Computed values

Compound; Space group; Case; experimental value; Method; Remark; Result
CuPt-ordered GaAlAs2; R3m; +0.75% uniaxial strain along [0001]; -; GFN1-xTB (tight binding); -; "strain energy Es 0.382 meV/atom; σ_uniaxial (tensile > 0) 0.719 GPa"
Al3P2As; Imm2; -; -; PET-MAD-S 1.6 (machine-learned potential); -; lowest ω_opt(Γ) (< 0 if imaginary) 116.4 cm⁻¹
NbOF2; P4/mmm; -; -; SCAN; -; "density of electronic states g(E) within roughly 0.2 eV on either side of the Fermi level 0.512 states/eV per atom; average vF 4.001 10⁵ m/s"
Pb2CuMgO4; P4/mmm; -; -; DFT-LDA; -; enthalpy of formation -1.03 eV/atom
GaPbTe; R-3m; -1.5% biaxial strain in the (0001) plane, other dimensions held; -; r²SCAN+rVV10; -; "density of electronic states g(E) within roughly 0.2 eV on either side of the Fermi level 0.462 states/eV per atom; strain energy Es 3.394 meV/atom; mean in-plane stress σ∥ (positive = tensile) -1.242 GPa"
Co4SiGe; P-6m2; -; -; PET-OMat-S (machine-learned potential); -; atomic volume 11.1 Å^3/atom
MgNb2O6 (magnesium niobate); P-421m; -; MgNb2O6 (Pbcn): formation enthalpy = -2576 kJ/mol (powder, DSC heat of reaction of MgO with Nb2O5); optB88-vdW; doubtful: it includes the strain energy of another functional's geometry; enthalpy of formation -3.04 eV/atom
rutile GeO2; P42/mnm; +2.25% biaxial strain in the (110) plane, other dimensions held; -; MACE-MPA-0 (machine-learned potential); -; lowest ω_opt(Γ) (< 0 if imaginary) 169.9 cm⁻¹
α-quartz silicon dioxide; P3221; -; volume = 12.56 Å³/atom (298 K, diffraction); PBE+D3; -; atomic volume 12.6 Å^3/atom
MgScGaO4; R3m; biaxial ε∥ = -0.8%, (0001) plane; -; DFT-LDA; -; theoretical minimum direct band gap 3.244 eV
Sr2CoWS6; Fm-3m; -; -; DFT (PBE); -; atomic volume 20.8 Å^3/atom
LaAlO3; R3m; -; LaAlO3 (Pm-3m): volume = 11.08 Å³/atom (diffraction); PBE+D3(BJ); -; atomic volume 13.5 Å^3/atom
Rb2AgBiCl6; P4/mmm; at 4 GPa; -; DFT (PBE); -; "unit-cell edge length a 5.247 Å; c-axis lattice parameter 10.55 Å; mass density 4.003 g/cm3; mean nearest-neighbour distance 2.763 Å; shortest bond length from Cl to its first coordination sphere 2.622 Å; longest Cl bond length in the first coordination shell 2.623 Å"
β-tin-type InSb; I-4m2; -0.5% biaxial strain in the (001) plane; -; DFT (PBEsol); -; "density of electronic states g(E) within roughly 0.2 eV on either side of the Fermi level 0.400 states/eV per atom; average vF 12.12 10⁵ m/s; strain energy Es 0.471 meV/atom; mean in-plane stress σ∥ (positive = tensile) -0.600 GPa"
PbSnSeTe; R3m; under 3 GPa; -; DFT (PBEsol); -; lowest ω_opt(Γ) (< 0 if imaginary) 65.65 cm⁻¹
Sb2OTe2; -; two-dimensional crystal, in-plane strain: +1.5%, biaxial; -; HSE06@PBE; -; theoretical minimum direct band gap 1.741 eV
costibite CoSbS; Pmn21; -3% biaxial strain in the (100) plane, other dimensions held; -; optB88-vdW; -; "strain energy Es 30.03 meV/atom; mean in-plane stress σ∥ (positive = tensile) -9.811 GPa"
Zn2SSe; P3m1; -; -; DFT (PBE); -; atomic volume 21.8 Å^3/atom
Mn3Ga; Pm-3m; -; Mn3Ga (I4/mmm): ordered moment = 3 μB (powder, for Mn, neutron diffraction); DFT (PBE); -; "density of electronic states g(E) within roughly 0.2 eV on either side of the Fermi level 1.375 states/eV per atom; average vF 2.074 10⁵ m/s; spin polarization near the Fermi level 47.11 %; maximum local spin moment 1.496 μ_B"
ZrNiSi2; P4/mmm; on the lattice of TiNiSi2; -; revPBE; -; magnetic moment 0.00 μ_B/atom
GeTi2O6; C2; -; -; SevenNet-0 (machine-learned potential); without LO-TO splitting; top zone-centre optical mode 946 cm⁻¹
AuNiO2; P-4m2; -; -; TPSS; -; theoretical Eg 0.00 eV
Ca3In; Fm-3m; -; -; CHGNet 0.3.0 (machine-learned potential); without LO-TO splitting; top zone-centre optical mode 156 cm⁻¹
Hf3ZrO8; P1; +4.5% shear strain between [010] and [001]; -; r2SCAN meta-GGA; -; "strain energy Es 7.386 meV/atom; σ_shear 4.501 GPa"